Computed values

Task: estimate the SCAN result for cubic IrSn$_2$ in Fm$\bar{3}$m.
Answer: density of states within about 0.4 eV of the Fermi energy 0.405 states/eV per atom

Q: What does GGA-PBE give for the (11-20) surface of SiGe in P-6m2 (5.9 Å film, hydrogen-capped)?
A: The CBM depth below vacuum is 3.1 eV.

Task: estimate the r²SCAN result for the neutral Al vacancy (VAl) (site 1 of 2) in monoclinic GaAl$_2$BAs$_4$ in Cm (32-atom cell).
Answer: computed occupied-unoccupied gap 0.000 eV

Task: estimate the GGA-PBEsol result for the (001) face of wolframite nickel(II) tungstate (9.8 Å film) (remark: not the ground state).
Answer: average nearest-neighbor distance 1.847 Å, film thickness (nucleus to nucleus) 9.036 Å and smallest interatomic separation 1.768 Å

Q: What does DFT-LDA give for the (100) face of orthorhombic Fe$_2$CoNi in Imm2 (4.9 Å film)?
A: The magnetization M is 2.0 Bohr magnetons per atom.

Q: What does GGA-PBE give for the (010) face of orthorhombic ordered Cd$_{0.2}$Hg$_{0.8}$Se$_{0.8}$Te$_{0.2}$ in Imm2 (4.5 Å film)?
A: The computed energy band gap is 1.0 eV.

Q: What does GGA-PBE give for the (100) surface of ZrTiGe2Si2 in C2 (6.6 Å film)?
A: The density of states within about 0.2 eV of the Fermi energy is 0.579 states/eV per atom.

Q: What does GGA-PBE give for orthorhombic ordered MgZnSi$_{0.5}$Ge$_{0.5}$O$_4$ in Imm2?
A: The average volume per atom is 10 A^3/atom.

Task: estimate the r²SCAN result for S substituting for P (next to 3 Al and 1 P) in GaAlP2 in R3m (1 in 14).
Answer: lattice parameter a 3.837 Å, length of lattice vector c 19.58 Å, mean distance between the dopant and its 4 nearest neighbours 2.458 Å and relative change in mean atomic volume 0.392 %

Task: estimate the PW91 result for a (11-20) film of ordered Sc$_{0.5}$Al$_{0.5}$N (about 9 Å thick ({110} on the underlying cubic axes)).
Answer: computed energy band gap 1.0 eV

Task: estimate the PET-MAD-S 1.6 (machine-learned potential) result for a substitutional Pb impurity at the Hf site (PbHf) in tetragonal HfTi$_2$N$_3$ in I4/mmm (1 in 5).
Answer: substitution energy 7.9 eV

Q: What does r²SCAN give for the (001) face of FeSi-type AlPt (4.9 Å film)?
A: The work function is 4.7 eV.

Q: What does EAM (force field) give for the (11-20) surface of NiCu2Al4 in R3m (6.9 Å film)?
A: The surface energy per unit area is 1.3 J/m².

Task: estimate the PBE+D3(BJ) result for hexagonal WSeS (tungsten sulfoselenide) in P$\bar{6}$m2.
Answer: computed maximum gap around the Fermi energy 0.856 eV and computed occupied-unoccupied gap 0.856 eV
Measurements on WSeS (P3m1) find an optical gap of 1.84 eV (film, 1 layer, photoluminescence band centre).

Q: What does GGA-PBE give for the (100) surface of Y2Sc3N5 in C2/m (19.1 Å film) (remark: doubtful: the gap is so narrow that the bands may be crossed or inverted)?
A: The computed lowest direct band-gap energy E$_{dir}$ is 0.148 eV.

Task: estimate the PBE+D3(BJ) result for a substitutional Sb impurity at the Mo site (SbMo) in hexagonal ordered W$_{0.5}$Mo$_{0.5}$Se$_2$ in P$\bar{6}$m2 (under +2.4% of biaxial strain in the (0001) plane, 1 in 4).
Answer: total magnetization of the cell 0.994 Bohr magnetons and maximum local spin moment 0.233 Bohr magnetons

Q: What does GGA-PBEsol give for the (100) face of polar orthorhombic zirconium dioxide (10.6 Å film) (remark: doubtful: it includes the strain energy of another functional's geometry)?
A: The surface energy per unit area is 1.5 J/m².
Experiment gives ZrO2 (monoclinic, P21/c) a mean surface energy of 3.4 J/m² (surface enthalpy, anhydrous surface, averaged over facets, calorimetry on nanoparticles).

Task: estimate the WC result for tetragonal IrPtCu$_2$Al$_8$ in P422.
Answer: density of states within about 0.4 eV of the Fermi energy 0.376 states/eV per atom

Task: estimate the GGA-PBEsol result for a substitutional Hg impurity at the Au site (HgAu) (site 4 of 5) in trigonal Ag$_9$Au$_5$ in P3m1 (6.67% Hg) (remark: doubtful: differences from other cells or methods may come from unequal k-meshes, smearings or other settings).
Answer: lattice parameter a 2.858 Å, length of lattice vector c 33.36 Å, mean distance between the dopant and its 12 nearest neighbours 2.919 Å and relative change in mean atomic volume 0.289 %

Q: What does LAK give for trigonal AlPb$_{11}$S$_4$Se$_4$Te$_4$ in P3m1?
A: The maximum local spin moment is 0.164 Bohr magnetons.

Q: What does GGA-PBEsol give for Nb substituting for Ti in TiW2 in P-3m1 (1 in 9)?
A: The substitution energy is 0.1 eV.

Q: What does PET-MAD-S 1.6 (machine-learned potential) give for orthorhombic Al$_{12}$P$_{10}$SbAs in Amm2?
A: The bulk modulus B$_0$ is 75 GPa.

Q: What does AM05 give for the (11-20) facet of Ge3SSeTe in P3m1 (7.9-Å-thick slab)?
A: The ionization energy is 4.8 eV.

Task: estimate the PET-OMat-S (machine-learned potential) result for the neutral N vacancy (VN) (next to 3 Si) in tetragonal ordered Ge$_{0.5}$Si$_{2.5}$N$_4$ in I$\bar{4}$ (28-atom cell, from the pure elements).
Answer: E$_{form}$ 4.6 eV